Br6GeMg [R3, rhombohedral], atomically thin sheet, layer number N = 1
functional: PBE+D3(BJ)
theoretical energy band gap: 1.6 eV

2H-CSi
functional: r²SCAN+rVV10
theoretical energy band gap: 2.6 eV
measured: band gap = 3.2 eV (2H)

S2Sn [Fd-3m, cubic]
functional: HSE06@PBE
theoretical energy band gap: 2.0 eV
measured: S2Sn (P-3m1): band gap = 2.28 eV (single crystal, XPS and inverse photoemission)

ordered Ga0.75Al0.25As(010) surface [Cm, monoclinic], film 8.2 angstroms in thickness
functional: HSE06@PBE
theoretical energy band gap: 1.7 eV
measured: Ga0.75Al0.25As (alloy, F-43m): band gap = 1.81 eV (film, 300 K, direct, reflectivity)

CNNaO(11-20) surface [R3m, rhombohedral], film 8.6 angstroms in thickness
functional: DFT-r2SCAN
theoretical energy band gap: 5.1 eV

C3NbTaW(010) surface [Imm2, orthorhombic], film 4.4 angstroms in thickness
functional: WC
theoretical energy band gap: 0.0 eV

As4OsRu [P2/m, monoclinic]
functional: DFT-PBE
theoretical energy band gap: 0.5 eV

rock-salt SY
functional: DFT-r2SCAN
theoretical energy band gap: 0.0 eV
measured: band gap = 0 eV (a metal, no gap)

ordered Ta0.5Nb0.5P(010) surface [Pc, monoclinic], film 4.7 angstroms in thickness
functional: DFT-HSE06
theoretical energy band gap: 0.0 eV

ordered MoS1.5Se0.5 [P2_1/m, monoclinic], atomically thin sheet, layer number N = 1
functional: HSE06@PBE
theoretical energy band gap: 2.1 eV
measured: MoS1.5Se0.5 (alloy, P63/mmc): optical gap = 1.79 eV (1 layer, photoluminescence)

AgCu2 [P-3m1, trigonal]
functional: DFT (LDA)
theoretical energy band gap: 0.0 eV

In2AlAs3 [I-4m2], (100) surface, 10.5 Å film
functional: DFT-r2SCAN
theoretical energy band gap: 1.1 eV

B4CoFe3Ni4 [Amm2, orthorhombic]
functional: DFT-r2SCAN
theoretical energy band gap: 0.0 eV

CWZr(11-20) surface [P3m1, trigonal], film 6.3 angstroms in thickness
functional: DFT-r2SCAN
theoretical energy band gap: 0.0 eV

RuNiAl2 [P4/mmm], (110) surface, 6.3 Å film
functional: DFT (LDA)
theoretical energy band gap: 0.0 eV

Hf6MoN4Zr [Imm2, orthorhombic]
functional: WC
theoretical energy band gap: 0.0 eV

InLi4Na2Sb [R-3m, rhombohedral]
functional: DFT-PBEsol
theoretical energy band gap: 0.0 eV

S2W [P6_3/mmc, hexagonal], atomically thin sheet, 3 layers thick
functional: PBE+SOC
theoretical energy band gap: 1.1 eV
measured: S2W (P63/mmc): band gap = 2.73 eV (monolayer, two-photon absorption)

ordered Ga0.5Al0.5N(100) surface [P-4m2, tetragonal], film 4.7 angstroms in thickness
functional: DFT (LDA)
theoretical energy band gap: 1.3 eV

InN4Sc2Y [I4/mmm, tetragonal]
functional: DFT-r2SCAN
theoretical energy band gap: 1.0 eV

CrSeTe [P3m1, trigonal], atomically thin sheet, layer number N = 1
functional: rev-vdW-DF2
theoretical energy band gap: 0.0 eV

ordered Al0.25Ga0.75P [P-43m, cubic]
functional: GW (G0W0 from PBE)
theoretical energy band gap: 2.1 eV

MoNbO6V2 [R3, rhombohedral]
functional: DFT-PBE
remark: doubtful
theoretical energy band gap: 0.0 eV

Al2GaIn9Se12 [P31m, trigonal]
functional: PBE+D3(BJ)
theoretical energy band gap: 0.6 eV

zinc-blende BeSe [F-43m]
functional: r²SCAN0
theoretical energy band gap: 4.5 eV
measured: band gap = 4.2 eV

GeHfO8SiZr [I-4, tetragonal]
functional: HSE06@PBE
theoretical energy band gap: 6.1 eV

O2Zr, (100) slab, ~8 Å thick
functional: HSE06@PBE
theoretical energy band gap: 5.5 eV

EuAl2Ga2 [I4/mmm]
functional: DFT-PBE
theoretical energy band gap: 0.0 eV

CTi(0001) surface [P6_3/mmc, hexagonal], film 12.9 angstroms in thickness
functional: DFT-PBE
theoretical energy band gap: 0.0 eV

beta-Ge3N4 [P6_3/m, hexagonal]
functional: PBE0@PBE
theoretical energy band gap: 3.9 eV

ordered Zr0.5Ti0.5N(110) surface [P4/mmm, tetragonal], film 11.0 angstroms in thickness
functional: WC
theoretical energy band gap: 0.0 eV

PtS2 [P-3m1, trigonal], atomically thin sheet, layer number N = 1
functional: HSEsol
theoretical energy band gap: 2.7 eV
measured: PtS2 (1T layered, P-3m1): band gap = 1.03 eV (few layers, film, 3.8 nm, 77 K, STS)